At the EAM (force field) level, PdPt5Ag2 [Immm] shows an atomic volume of 15.0 Å3/atom. At the revTPSS level, ordered Mg0.5Zn0.5S0.5Se0.5 [P4/mmm] shows an atomic volume of 18.1 Å3/atom. At the LDA level, Pb3SnSeTe3 [P4/mmm] ((001) in-plane biaxial strain of +2%) shows an atomic volume of 32.2 Å3/atom. At the PBEsol level, YVB4 [P6/mmm] shows an atomic volume of 9.5 Å3/atom. At the HSE06 level, NaMgPO4 (sodium magnesium phosphate) [I-4] (P = 20 GPa) shows an atomic volume of 11.1 Å3/atom. In experiments on NaMgPO4 (P212121) at ambient pressure, the volume is 10.93 Å³/atom (diffraction). At the PBEsol level, MgSnTe2 [R-3m] shows an atomic volume of 28.6 Å3/atom. According to GAM, LaZn3Al [I4mm] has an atomic volume of 20.2 Å3/atom. According to r²SCAN, KNaLiSb [R3m] has an atomic volume of 33.1 Å3/atom. According to HSE06, CaNi2P4 [I4/mmm] has an atomic volume of 16.3 Å3/atom. At the r²SCAN level, Ni3Ga2In [P4/mmm] shows an atomic volume of 13.0 Å3/atom. At the AM05 level, NiAs-type niobium monosulfide ((10-10) in-plane biaxial strain of +3%) shows an atomic volume of 15.6 Å3/atom. Measurements on unstrained NbS (P63/mmc) find a volume of 15.42 Å³/atom (diffraction). At the r²SCAN level, LiYTe2 [R-3m] shows an atomic volume of 28.9 Å3/atom. At the N12 level, InGa3As3N [Pm] (+3.6% uniaxial strain parallel to [001]) shows an atomic volume of 20.8 Å3/atom. According to HSE12s, ScHf3C2S2 [P3m1] has an atomic volume of 14.9 Å3/atom. At the AM05 level, MoCu3 [Pm-3m] (remark: not the ground state) shows an atomic volume of 12.7 Å3/atom. At the SevenNet-l3i5 (machine-learned potential) level, NaLaTi2O6 [R3] shows an atomic volume of 11.9 Å3/atom. According to PET-MAD-S 1.6 (machine-learned potential), LaYO3 (lanthanum yttrium oxide) [Imma] has an atomic volume of 15.5 Å3/atom. According to PET-OMat-S (machine-learned potential), NiTe5 [P2/m] has an atomic volume of 29.2 Å3/atom. According to MACE-MPA-0 (machine-learned potential), ScZn2SbO6 [R3] (+1.2% uniaxial strain parallel to [0001]) has an atomic volume of 11.6 Å3/atom. At the r²SCAN level, LiBC (lithium borocarbide) [P-6m2] shows an atomic volume of 7.6 Å3/atom. According to AM05, RbNaO [R-3m] (remark: doubtful: it relaxed to a cell whose proportions differ from the given one's by over 8%) has an atomic volume of 23.8 Å3/atom. According to PBEsol, MgAg2Al2 [C2/m] has an atomic volume of 17.2 Å3/atom. According to PBEsol, ordered Ba1.5Sr1.5BPO3 [P-6m2] has an atomic volume of 20.2 Å3/atom. At the LDA level, Ir3Ni [P-6m2] shows an atomic volume of 13.2 Å3/atom.